Simulation summary

monoclinic TiSn$_2$S$_6$ (C2/m, No. 12), two-dimensional (2D) nanosheet, 1 layer; optB88-vdW; electron affinity: 6.12 eV
(11$\bar{2}$0)-oriented trigonal AuNiSb$_2$ surface (P$\bar{3}$m1, No. 164), 4.2 Å film; GGA-PBE; average nearest-neighbour interatomic distance: 2.543 Å; film thickness (nucleus to nucleus): 2.565 Å; separation of the closest pair of atoms: 2.485 Å
monoclinic InGa$_2$AlO$_6$ (Cm, No. 8); GGA-PBEsol; computed energy band gap: 2.17 eV
trigonal In$_2$Al$_4$PAs$_5$ (P3m1, No. 156), Be atom occupying an Al lattice site (BeAl) (next to 2 Al, 3 As and 3 P), 1 in 12; GGA-PBEsol; average DOS within approximately ±0.4 eV of the Fermi level: 0.338 states/eV per atom
(11$\bar{2}$0)-oriented hexagonal HfWN$_2$ surface (P$\bar{6}$m2, No. 187), 5.9 Å film; GGA-PBE; electron work function: 4.12 eV
(110)-oriented CaF2-type PtAl$_2$ surface, 10.5 Å film; GGA-PBE (remark: doubtful); average DOS within approximately ±0.2 eV of the Fermi level: 0.438 states/eV per atom
Nb3CN2 (P-6m2), W substituting for Nb (next to 3 C and 3 N), 1 in 12; SevenNet-0 (machine-learned potential); substitution energy E$_{sub}$: 1.22 eV
monoclinic AgPt$_3$Au$_2$ (C2, No. 5); PET-OMat-S (machine-learned potential); E$_{form}$: 0.02 eV/atom
(001)-oriented α-ZrSi surface (Pnma, No. 62), 7.9 Å film; LDA (VWN) (remark: doubtful: it includes the strain energy of another functional's geometry); surface energy σ: 2.61 J m-2
hcp Re (P6$_3$/mmc, No. 194), substitutional W (WRe), 1 in 36; GGA-PBEsol; lattice parameter a: 2.750 Å; lattice constant c: 4.458 Å; avg. dopant–NN distance (12 neighbors): 2.762 Å; relative change in volume per atom: 0.267 %
LiFeAs (P4/nmm), (100) surface, 7.5 Å film; SevenNet-l3i5 (machine-learned potential); surface energy σ: 0.84 J m-2
trigonal InGa$_5$N$_6$ (P3m1, No. 156); r²SCAN; lattice parameter a: 3.243 Å; lattice constant c: 15.94 Å
TiNbO4 (I-4m2), (100) surface, 7.8 Å film; GGA-PBEsol; average DOS within approximately ±0.2 eV of the Fermi level: 0.188 states/eV per atom
(001)-oriented monoclinic ZrTiO$_4$ surface (P2/c, No. 13), 7.6 Å film; WC (remark: doubtful: it includes the strain energy of another functional's geometry); surface energy σ: 1.16 J m-2
trigonal Sn$_5$SiGe$_6$ (P31m, No. 157), neutral Li interstitial defect (Li$_\text{i}$), 36-atom cell, from the pure elements; PET-OMat-S (machine-learned potential); defect formation energy: -0.38 eV
2H-WS$_2$; LDA; atomic volume: 17.1 A^3/atom; vs measured: volume 17.68 Å³/atom (diffraction)